Simulation summary

* SnZrSr2O6 (P4/mbm): SevenNet-0 (machine-learned potential) average volume per atom 14.1 Å3/atom
* chalcopyrite copper gallium selenide: DFT (PBE) average volume per atom 22.7 Å3/atom [observed: volume = 21.76 Å³/atom (293 K, diffraction)]
* Nb2ZrSr3O9 (P-3m1): SevenNet-l3i5 (machine-learned potential) average volume per atom 14.0 Å3/atom
* hcp yttrium (P6_3/mmc): PET-OMat-S (machine-learned potential) average volume per atom 32.9 Å3/atom [observed: volume = 33.18 Å³/atom (diffraction)]
* Pd3LiPt6 (Pm): DFT (PBEsol) average volume per atom 14.5 Å3/atom
* Si5Ge3 (P-43m): DFT (PBE) average volume per atom 21.6 Å3/atom
* SrTiO3 (P4mm): rigid-ion Morse (force field) (remark: doubtful) average volume per atom 12.1 Å3/atom [observed: SrTiO3 (Pm-3m): volume = 11.91 Å³/atom (diffraction)]
* ordered Ta0.5Nb0.5C (P-6m2): MACE-MPA-0 (machine-learned potential) average volume per atom 11.7 Å3/atom
* rutile vanadium dioxide (P4_2/mnm): MACE-MPA-0 (machine-learned potential) (remark: doubtful: it relaxed to a cell whose proportions differ from the given one's by over 8%) average volume per atom 10.3 Å3/atom [observed: volume = 9.77 Å³/atom (diffraction)]
* ordered In0.5Al0.5Sb (P-4m2): TPSS average volume per atom 32.7 Å3/atom
* PtSnS3Se (Pm): PET-OMAD-S+D3(BJ) (machine-learned potential) average volume per atom 19.2 Å3/atom
* Li2Na2Se3S (P3m1): PET-OMat-S (machine-learned potential) average volume per atom 22.3 Å3/atom
* TiZrSe3S (Amm2): MACE-MPA-0 (machine-learned potential) average volume per atom 24.1 Å3/atom
* ordered Cd0.5Zn0.5Te (P3m1): DFT (PBEsol) average volume per atom 30.7 Å3/atom
* Ge2Bi2SeSTe3 (Cm): DFT (LDA) average volume per atom 28.6 Å3/atom
* GaNi2CeP (Fmm2): DFT (PBE) average volume per atom 16.1 Å3/atom